{"compound": "KAgN2S6", "space_group": "R3m", "method": "rev-vdW-DF2", "remark": "doubtful: it relaxed to a cell whose proportions differ from the given one's by over 8%", "density of states N(E) averaged over approximately E_F ± 0.4 eV [states/eV per atom]": 0.427}
{"compound": "LuPd", "space_group": "P2₁/m", "method": "r²SCAN+SOC", "density of states N(E) averaged over approximately E_F ± 0.4 eV [states/eV per atom]": 0.563}
{"compound": "LaInSiGe", "space_group": "P3m1", "method": "PBEsol", "density of states N(E) averaged over approximately E_F ± 0.4 eV [states/eV per atom]": 0.385, "arithmetic mean of the Voigt and Reuss shear moduli [GPa]": 30.18, "Young's modulus (Voigt–Reuss–Hill average) [GPa]": 78.95, "highest phonon frequency at q = 0 for the cell used in the calculation [cm^-1]": 296.5, "mixing enthalpy with respect to P-3m1 LaInSi₂ and P-3m1 LaInGe₂ [meV/atom]": 6.428, "Poisson's ratio (Hill)": 0.308}
{"compound": "Ti3W3Ge2Si", "space_group": "P-62m", "method": "r2SCAN", "density of states N(E) averaged over approximately E_F ± 0.4 eV [states/eV per atom]": 0.694, "highest phonon frequency at q = 0 for the cell used in the calculation [cm^-1]": 476.0}
{"compound": "MnRe₂FeB₄", "space_group": "Pm", "method": "PBEsol", "density of states N(E) averaged over approximately E_F ± 0.4 eV [states/eV per atom]": 0.648, "spin polarization around the Fermi energy [%]": -24.00, "arithmetic mean of the Voigt and Reuss shear moduli [GPa]": 146.7, "Young's modulus (Voigt–Reuss–Hill average) [GPa]": 383.1, "highest phonon frequency at q = 0 for the cell used in the calculation [cm^-1]": 793.4, "largest local magnetic moment (spin contribution) [μ_B]": 1.569}
{"compound": "TiRh₂Ge", "space_group": "I4/mmm", "method": "HISS", "density of states N(E) averaged over approximately E_F ± 0.4 eV [states/eV per atom]": 0.133, "highest phonon frequency at q = 0 for the cell used in the calculation [cm^-1]": 332.8}
{"compound": "VMo₃", "space_group": "Immm", "method": "PBEsol", "density of states N(E) averaged over approximately E_F ± 0.4 eV [states/eV per atom]": 0.558}
{"compound": "InPd", "space_group": "Pm-3m", "method": "HSE06", "remark": "doubtful", "density of states N(E) averaged over approximately E_F ± 0.4 eV [states/eV per atom]": 0.315}
{"compound": "Ta₈AlGaGe₂", "space_group": "P422", "method": "vdW-DF2", "density of states N(E) averaged over approximately E_F ± 0.4 eV [states/eV per atom]": 0.663}
{"compound": "Ti2VRh9", "space_group": "P-3m1", "method": "LDA", "density of states N(E) averaged over approximately E_F ± 0.4 eV [states/eV per atom]": 0.821}
{"compound": "Ba₄Mg₂PtAuSn₄", "space_group": "Imm2", "method": "rev-vdW-DF2", "density of states N(E) averaged over approximately E_F ± 0.4 eV [states/eV per atom]": 0.715}
{"compound": "PtMn", "space_group": "P4/mmm", "method": "TM", "density of states N(E) averaged over approximately E_F ± 0.4 eV [states/eV per atom]": 0.467, "largest local magnetic moment (spin contribution) [μ_B]": 3.756, "experiment": "ordered moment = 4.3 μB (powder, for Mn, 295 K, neutron diffraction)"}